Computed values

| crystal | space group | case | functional | remark | calculated band gap [eV] | experiment |
|---|---|---|---|---|---|---|
| LaTiO | P4/nmm | - | LAK | - | 0.00 | - |
| HfCuSn | P63mc | +2% uniaxial strain along [1-100] | PBEsol | - | 0.00 | - |
| InTe | Fmm2 | - | HSE06+D3(BJ) | - | 1.03 | InTe (I4/mcm): band gap 0.22 eV (polycrystal, optical absorption) |
| brownmillerite Sr2In2O5 | Ima2 | -1% uniaxial strain along [001] | LMBJ | - | 2.86 | - |
| BaLa2Cu | P4mm | on the lattice of BaLa2Ag | LDA (VWN) | - | 0.00 | - |
| PtTe | R-3m | +0.8% biaxial strain in the (0001) plane | optB88-vdW | - | 0.00 | unstrained PtTe (R-3m): band gap 0 eV (a metal, no gap) |
| ScIn2AlN4 | Cmmm | at 1.5 GPa | RS-DDH | - | 2.05 | - |
| Pd2P4SO11 | P2 | - | HSE06 | - | 3.73 | - |
| Ca2MgAsClI2 | Pm | - | HSE06 | - | 1.93 | - |
| W3MoN4 | Pm | - | HSE06 | - | 0.00 | - |
| SnS | Pnma | - | r²SCAN | doubtful: it relaxed to a cell whose proportions differ from the given one's by over 8% | 1.17 | band gap 1.1 eV |
| MgSnO2 | I4mm | +1% biaxial strain in the (100) plane | HSE06+D3 | - | 2.94 | - |
| Rh2Fe3 | I4/mmm | - | HSE06 | - | 0.00 | - |
| Sr2ZnAl7 | P-4m2 | - | mBEEF | - | 0.00 | - |
| CaCd2Ga2N4 | Cm | on the lattice of CaMg2Ga2N4 | DD-PBE0+SOC | - | 1.62 | - |
| SnGe3O6 | R3 | at 1 GPa | HSE06 | - | 3.82 | - |
| Fe5Ru | Cmmm | - | rev-vdW-DF2 | - | 0.00 | - |
| Zr2S3Se | P-3m1 | - | rVV10 | - | 0.51 | - |
| Zn3InSnSe2 | R-3m | on the lattice of Ni3InSnSe2 | HSE06 | - | 0.00 | - |
| K2Te | Fm-3m | +1.5% uniaxial strain along [001] | SCAN | - | 2.55 | - |
| GeSiO4 | I41md | -1% uniaxial strain along [110] | HSE06 | - | 5.33 | - |
| SnGe8Pb3 | Pmm2 | - | HSE06 | - | 0.00 | - |
| InGa2AlP4 | I-42m | - | HSE06 | - | 2.33 | - |
| Au3InAl2 | P4/mmm | - | optB88-vdW | - | 0.00 | - |